{"formula": "chalcopyrite CdGeAs2", "case": "zinc dopant on a cadmium site (Zn_Cd), substitution level 1/10", "xc": "hybrid DFT (HSE06)", "calculated max. energy gap near EF [eV]": 0.480, "calculated occupied-unoccupied gap [eV]": 0.480, "experiment": "undoped CdGeAs2 (I-42d): band gap 0.53 eV"}
{"formula": "ScIn2Al2N5", "sg": "Cm", "case": "neutral Sc-on-Al antisite (site 2 of 2), 30-atom cell", "xc": "RS-DDH", "calculated max. energy gap near EF [eV]": 3.073, "calculated occupied-unoccupied gap [eV]": 3.073}
{"formula": "ZnMg5O6", "sg": "P4/mmm, No. 123", "case": "gold dopant on a zinc site (Au_Zn), substitution level 1/4", "xc": "DSH", "remark": "doubtful: the result may owe much to the strain of another method's geometry", "calculated max. energy gap near EF [eV]": 1.865}
{"formula": "Al5GaIn2N8", "sg": "Cm, No. 8", "case": "neutral gallium self-interstitial (Ga_i), 32-site supercell", "xc": "DFT (PBEsol)", "remark": "doubtful", "calculated max. energy gap near EF [eV]": 0.645}
{"formula": "WSrO4", "sg": "C2/c, No. 15", "case": "zirconium dopant on a strontium site (Zr_Sr), substitution level 1/4", "xc": "hybrid DFT (HSE06)", "remark": "doubtful: the moment doesn't fit the electron count, so bands are partly filled on this k-mesh", "calculated max. energy gap near EF [eV]": 3.187, "calculated occupied-unoccupied gap [eV]": 0.000, "net spin magnetisation per cell [Bohr magnetons]": 1, "maximum atom-resolved spin moment [Bohr magnetons]": 0.335}
{"formula": "Ga2Ag2SeTe3", "sg": "C2, No. 5", "case": "phosphorus dopant on a tellurium site (P_Te) (site 2 of 2), substitution level 1/12", "xc": "hybrid DFT (HSE06)", "calculated max. energy gap near EF [eV]": 1.167, "calculated occupied-unoccupied gap [eV]": 0.000}
{"formula": "CsSrF3", "sg": "Pm-3m", "xc": "hybrid DFT (HSE06)", "calculated max. energy gap near EF [eV]": 8.347, "calculated occupied-unoccupied gap [eV]": 8.347}
{"formula": "HfLi2F6", "sg": "P-31m, No. 162", "case": "neutral nitrogen interstitial (N_i), 27-site supercell", "xc": "hybrid DFT (HSE06)", "calculated max. energy gap near EF [eV]": 4.170, "calculated occupied-unoccupied gap [eV]": 4.170}
{"formula": "Sb2Se2Te", "sg": "R3m", "case": "Zn substituting for Sb (next to 3 Se and 3 Te), 1 in 14", "xc": "r²SCAN+D3(BJ)", "calculated max. energy gap near EF [eV]": 0.561, "calculated occupied-unoccupied gap [eV]": 0.000}
{"formula": "Ga2In2S3Te", "sg": "P3m1, No. 156", "case": "neutral antisite tellurium on the sulfur sublattice (Te_S) (site 3 of 3), 32-site supercell", "xc": "DFT-LDA", "calculated max. energy gap near EF [eV]": 0.360, "calculated occupied-unoccupied gap [eV]": 0.360}
{"formula": "Ga2TeS", "case": "sheet", "xc": "HISS", "calculated max. energy gap near EF [eV]": 2.416, "calculated occupied-unoccupied gap [eV]": 2.416}
{"formula": "ZrGeO4", "sg": "C2/c", "case": "Cu substituting for Zr, 1 in 4", "xc": "DD-r²SCANH", "calculated max. energy gap near EF [eV]": 3.575, "net spin magnetisation per cell [Bohr magnetons]": 3, "maximum atom-resolved spin moment [Bohr magnetons]": 1.035}
{"formula": "tetragonal HfSrO3", "sg": "I4/mcm, No. 140", "case": "tungsten dopant on a hafnium site (W_Hf), substitution level 1/6", "xc": "CAM-B3LYP", "remark": "doubtful: the moment doesn't fit the electron count, so bands are partly filled on this k-mesh", "calculated max. energy gap near EF [eV]": 3.571, "calculated occupied-unoccupied gap [eV]": 0.000, "net spin magnetisation per cell [Bohr magnetons]": 1.5, "maximum atom-resolved spin moment [Bohr magnetons]": 1.124, "experiment": "undoped HfSrO3 (cubic perovskite, Pm-3m): band gap 6.1 eV"}
{"formula": "HgZn3Se2Te2", "sg": "P3m1", "case": "Mg substituting for Zn (next to 4 Se), 1 in 12", "xc": "hybrid DFT (HSE06)", "calculated max. energy gap near EF [eV]": 0.616, "calculated occupied-unoccupied gap [eV]": 0.616}
{"formula": "HgCd4SeTe4", "sg": "I-4, No. 82", "case": "indium dopant on a cadmium site (In_Cd), with 25% indium", "xc": "hybrid DFT (HSE06)", "calculated max. energy gap near EF [eV]": 0.557, "calculated occupied-unoccupied gap [eV]": 0.000}
{"formula": "CsBr3", "sg": "R-3m, No. 166", "case": "sulfur dopant on a bromine site (S_Br) (2-fold site), substitution level 1/24", "xc": "r²SCAN+rVV10", "calculated max. energy gap near EF [eV]": 1.308, "calculated occupied-unoccupied gap [eV]": 0.000}
{"formula": "Pb6SSe3Te2", "sg": "C2/m, No. 12", "xc": "DFT-LDA", "calculated max. energy gap near EF [eV]": 0.341, "calculated occupied-unoccupied gap [eV]": 0.341}
{"formula": "Na2Ge3P3", "sg": "P-1, No. 2", "case": "calcium dopant on a sodium site (Ca_Na) (12-fold site), substitution level 1/8", "xc": "DFT (PBEsol)", "calculated max. energy gap near EF [eV]": 0.880, "calculated occupied-unoccupied gap [eV]": 0.000}
{"formula": "VOF", "sg": "Pnma, No. 62", "case": "nitrogen dopant on an oxygen site (N_O), substitution level 1/8", "xc": "DFT (r2SCAN)", "calculated max. energy gap near EF [eV]": 0.390, "calculated occupied-unoccupied gap [eV]": 0.390}
{"formula": "chalcopyrite AgInS2", "sg": "I-42d", "xc": "DFT (r2SCAN)", "calculated max. energy gap near EF [eV]": 0.819, "calculated occupied-unoccupied gap [eV]": 0.819, "experiment": "band gap 1.9 eV (chalcopyrite)"}
{"formula": "delafossite CuLaO2", "case": "cadmium dopant on a copper site (Cd_Cu), with 12.5% cadmium", "xc": "hybrid DFT (HSE06)", "calculated max. energy gap near EF [eV]": 2.123, "calculated occupied-unoccupied gap [eV]": 0.763, "net spin magnetisation per cell [Bohr magnetons]": 1, "maximum atom-resolved spin moment [Bohr magnetons]": 0.151}
{"formula": "AlCdSbSe", "sg": "R3m, No. 160", "xc": "DD-r²SCANH", "remark": "doubtful: differences from other cells or methods may come from unequal k-meshes, smearings or other settings", "calculated max. energy gap near EF [eV]": 1.460, "calculated occupied-unoccupied gap [eV]": 1.460}
{"formula": "TaTe4", "sg": "C2/c, No. 15", "case": "iridium dopant on a tantalum site (Ir_Ta), substitution level 1/6", "xc": "hybrid DFT (HSE06)", "calculated max. energy gap near EF [eV]": 0.208, "calculated occupied-unoccupied gap [eV]": 0.208, "experiment": "undoped TaTe4 (P4/mcc): band gap 0 eV (metallic, no gap)"}
{"formula": "GeS2O8", "sg": "C2/m, No. 12", "xc": "r²SCAN+D3(BJ)-ATM", "calculated max. energy gap near EF [eV]": 4.480, "calculated occupied-unoccupied gap [eV]": 4.480}